{"formula": "MnCo2Sn", "sg": "Fm-3m", "case": "+2.25% shear strain between [110] and [001]", "xc": "PBEsol+SOC", "DOS near EF (about ±0.2 eV) [states/eV per atom]": 0.334, "largest single-site spin moment (m_max) [Bohr magnetons]": 3.165, "largest absolute orbital contribution to an atom's magnetic moment [Bohr magnetons]": 0.034, "experiment": "unstrained MnCo2Sn (L2_1, Fm-3m): ordered moment = 4 μB (for Mn)"}
{"formula": "rock-salt BaO", "sg": "Fm-3m", "case": "+3% shear strain between [001] and [110]", "xc": "HSE06 hybrid DFT", "calculated minimum vertical band gap [eV]": 3.325, "strain energy Es [meV atom⁻¹]": 2.055, "τ [GPa]": 1.113, "experiment": "unstrained BaO (NaCl type, Fm-3m): smallest direct gap = 3.98 eV (single crystal, 2 K, direct gap at X point)"}
{"formula": "delafossite PdCoO2", "xc": "r²SCAN+SOC", "calculated energy gap [eV]": 0.00, "experiment": "band gap = 0 eV (a metal, no gap)"}
{"formula": "rhombohedral Ga7Sb5As2", "sg": "#160", "case": "at 2 GPa", "xc": "r2SCAN meta-GGA", "lowest zone-center optical phonon frequency (negative if imaginary) [cm^-1]": 29.08}